CaAgIn2 (space group Cmcm, No. 63) by DFT-PBEsol -> volume per atom 23.4 Å^3/atom
RbSnInBr4Cl2 (space group C2) by vdW-DF-cx -> highest Γ-point phonon frequency of the simulation cell 231.7 cm-1
HfRhCuZn (space group I-4m2, No. 119) by DFT-r2SCAN -> volume per atom 14.8 Å^3/atom
CsRb4AgO2Te (space group P4/mmm, No. 123) by GAM -> heat of formation -0.81 eV per atom
Ba2SrCl6 (space group P-62m), +3% shear strain between [1-100] and [0001] by r2SCAN+D3(BJ)-ATM (remark: without LO-TO splitting) -> highest Γ-point phonon frequency 234 cm-1
InGaAl4P2Sb4 (space group Cm, No. 8) by DFT-PBEsol -> bulk modulus B0 59 GPa
Mg3Zn4Te7 (space group R3m) by r2SCAN+D3(BJ) (remark: doubtful: it includes the strain energy of another functional's geometry) -> heat of formation -0.73 eV per atom
Hf3S2Se2Te2 (space group P3m1, No. 156), -1.5% biaxial strain in the (0001) plane by rVV10 -> lowest ω_opt(Γ) (< 0 if imaginary) 16.73 cm-1
TiPtCuAl (space group F-43m, No. 216) by DFT-r2SCAN -> volume per atom 14.3 Å^3/atom
NaCuHgSnSe4 (space group I-4, No. 82) by vdW-DF-C09 -> volume per atom 27.5 Å^3/atom
VNbC2 (space group Pmm2) by DFT-HSE06 -> calculated VBM–CBM gap 0.00 eV
cesium lead iodide (space group Cmcm, No. 63) by DFT-HSE06 (remark: without LO-TO splitting) -> highest Γ-point phonon frequency 104 cm-1
Lu2Pt2Ga (space group C2/m, No. 12) by r2SCAN+SOC -> volume per atom 19.6 Å^3/atom
MnGa2S2O2 (space group C2, No. 5) by AM05 (remark: not the ground state; doubtful: it includes the strain energy of another functional's geometry) -> heat of formation -1.02 eV per atom
Li3Sb (space group Immm) by DFT-PBEsol -> bulk modulus B0 34 GPa
Cs2SrCdCl6 (space group Fm-3m, No. 225), -0.8% biaxial strain in the (110) plane by DD-PBE0 -> calculated smallest direct gap 7.468 eV
InGaBAlAs4 (space group Pm, No. 6) by DFT-PBEsol -> volume per atom 21.5 Å^3/atom
Ga2B2NAs3 (space group Cm) by DFT-r2SCAN -> avg. NN distance at the B site (4 neighbors) 2.049 angstrom
CsFeF6 (space group R-3m, No. 166) by DFT-HSE06 -> largest single-site spin moment (m_max) 2.624 μ_B
D022 VNi3 (space group I4/mmm) by N12 -> volume per atom 10.8 Å^3/atom; vs observed: volume 11.31 Å³/atom (diffraction)
Sr2ZnO3 (space group Pnma, No. 62) by DFT-PBEsol -> lowest ω_opt(Γ) (< 0 if imaginary) 55.60 cm-1, average electronic part of the relative permittivity 4.168, zero-frequency electronic refractive index (directional average) 2.042
MnFeAl2 (space group P4/mmm), +2% biaxial strain in the (100) plane, other dimensions held by DFT-PBEsol -> average nearest-neighbour interatomic distance 2.499 angstrom, shortest Al nearest-neighbour distance 2.462 angstrom, longest Al bond length in the first coordination shell 2.909 angstrom
YCuSe2 (space group R-3m, No. 166) by DFT (LDA) -> elastic constant C44 -1.97 GPa
CuGePS (space group R3m, No. 160) by DFT-HSE06 -> volume per atom 18.9 Å^3/atom
TiMo2Si2C5 (space group R3m, No. 160) by PET-OMAD-S (machine-learned potential) -> volume per atom 11.7 Å^3/atom
cinnabar (mercury sulfide) (space group P3221, No. 154) by DFT (LDA) -> volume per atom 22.0 Å^3/atom; vs observed: volume 23.55 Å³/atom (diffraction)
tantalum disilicide (space group Fddd, No. 70), +6.75% shear strain between [100] and [001] by SevenNet-0 (machine-learned potential) -> lowest ω_opt(Γ) (< 0 if imaginary) 91.98 cm-1
lithium rubidium sulfate (space group F-43m, No. 216) by MACE-MPA-0 (machine-learned potential) -> volume per atom 17.0 Å^3/atom; vs observed: RbLiSO4 (P21/c): volume 15.01 Å³/atom (diffraction)
potassium hexafluoroaurate (space group R-3, No. 148) by DFT-r2SCAN -> heat of formation -1.70 eV per atom
Pb4ZnS5 (space group I-4m2, No. 119) by DFT-PBEsol -> volume per atom 30.7 Å^3/atom
CuNiO2 (space group C2/m, No. 12) by N12 -> calculated VBM–CBM gap 0.00 eV; vs observed: CuNiO2 (phase not stated): band gap 2.4 eV (sol-gel film on p-Si)
Cu2CdSiSSe3 (space group Cm), -0.8% uniaxial strain along [100] by DFT-PBEsol -> strain energy Es 0.316 meV atom⁻¹, tension-positive uniaxial stress -0.599 GPa